Simulation summary

Within r²SCAN, tetragonal PbTiO3 (P4mm) is found to have an enthalpy of formation of -2.59 eV per atom. Experimentally, it has a formation enthalpy of -1191 kJ/mol (single crystal, 298 K, Knudsen effusion mass spectrometry with DSC heat capacities).

Within PBE0@PBE, monoclinic Y2O3 (C2/m) is found to have a calculated energy band gap of 6.57 eV. As measured, Y2O3 (cubic, Ia-3) has a band gap of 5.6 eV.

Within GGA-PBE, Cs2Li2SiO4 (P-1) (-2.4% biaxial strain in the (100) plane) is found to have a cell parameter a of 5.677 angstrom, a lattice parameter b of 5.663 angstrom, a c-axis lattice parameter of 9.289 angstrom, a mass density of 4.259 g/cm^3, a mean nearest-neighbor separation of 2.013 angstrom and a shortest O nearest-neighbour distance of 1.636 angstrom. In the lab, Cs2Li2SiO4 (P-1) shows a = 5.581 Å (powder, Guinier-Simon X-ray diffraction, on the paper's own axes).

ZrTaSiGe (Pmm2) (-0.5% biaxial strain in the (010) plane) was studied in GGA-PBEsol, where its density of states N(E) averaged over approximately E_F ± 0.2 eV equals 0.431 states/eV per atom, its energy relative to the unstrained structure equals 0.563 meV atom⁻¹ and its mean in-plane stress σ_∥ (positive = tensile) equals -0.919 GPa.

Within SevenNet-0 (machine-learned potential), Mg6S2SeTe3 (Cm) is found to have a G_VRH of 14.20 GPa and a VRH Young's modulus of 38.09 GPa.

Within revPBE, Fe3Co (Pm-3m) is found to have a density of states N(E) averaged over approximately E_F ± 0.2 eV of 1.255 states/eV per atom, an electron spin polarization in an energy window around E_F of -71.31 % and a maximum local spin moment of 2.651 μ_B.

Within LDA, CdO (F-43m) is found to have a bulk elastic modulus of 118 GPa. As measured, CdO (Fm-3m) has a bulk modulus of 140 GPa.

Cu2Co3MoO8 (R-3m) was studied in PBE+U, where its cell parameter a equals 6.015 angstrom and its c-axis lattice parameter equals 14.84 angstrom.

Na2Pd3Se4 (Fddd) was studied in PET-OMAD-S (machine-learned potential), where its enthalpy of formation equals -0.58 eV per atom.

Ba2FeWO6 (Fm-3m) was studied in PW91, where its net magnetic moment μ equals 0.40 μ_B/atom.

cubic Laves phase CaNi2 (at 1.5 GPa) was studied in AM05, where its V/N equals 14.3 Å³/atom.

niobium diarsenide (C2/m) (-0.5% uniaxial strain along [100]) was studied in rev-vdW-DF2, where its calculated energy band gap equals 0.00 eV. When unstrained NbAs2 (C2/m) is measured, the band gap is 0 eV (a metal, no gap).